Computed values

1. IrPt<sub>2</sub>Cu (space group Pmmm): LDA atomic volume 13.8 Å³ per atom
2. SrCaBr2 (space group R-3m), +1.5% uniaxial strain along [1-100]: r²SCAN electronic DOS in a window of about ±0.2 eV centered on the Fermi energy 0.572 states/eV per atom, mean magnitude of the group velocity on the Fermi surface 3.134 10⁵ m/s, total energy per atom referenced to zero strain 0.457 meV atom⁻¹, σ (uniaxial, tension positive) 0.228 GPa
3. HfZr4Se10 (space group P-3m1): rVV10 lowest optical phonon frequency at Γ (imaginary shown as negative) 13.82 cm^-1
4. TeSeO<sub>6</sub> (space group R-3): PBEsol atomic volume 10.6 Å³ per atom
5. CaYAgTe<sub>3</sub> (space group Cmcm): HSE06 calculated energy band gap 1.37 eV
6. SrPdSb (space group P-6m2): LDA+SOC electronic DOS in a window of about ±0.2 eV centered on the Fermi energy 0.533 states/eV per atom, mean magnitude of the group velocity on the Fermi surface 5.569 10⁵ m/s
7. RbCa2TaO5 (space group Immm): vdW-DF3-opt2 atomic volume 14.6 Å³ per atom
8. ordered AlAs<sub>0.2</sub>Sb<sub>0.8</sub> (space group I-4): HLE17 hole conductivity effective mass (directional harmonic mean) 0.219 m_e
9. aluminum orthoniobate (space group I-4m2), ε<sub>biax</sub> = +2% in the (001) plane: HSE06 calculated energy band gap 3.08 eV
10. ordered Mg<sub>0.5</sub>Zn<sub>0.5</sub>Se (space group Cm): r²SCAN heat of formation -1.14 eV per atom
11. CaSi2O5 (space group C2/c), on the lattice of CaGe2O5: r²SCAN lowest optical phonon frequency at Γ (imaginary shown as negative) 110.0 cm^-1, average high-frequency dielectric constant 3.108, zero-frequency electronic refractive index (directional average) 1.763
12. Ga (space group R-3m), at 2 GPa: LDA atomic volume 20.4 Å³ per atom; vs lab value: Ga (Cmcm) at ambient pressure: volume = 18.68 Å³/atom (257 K, diffraction)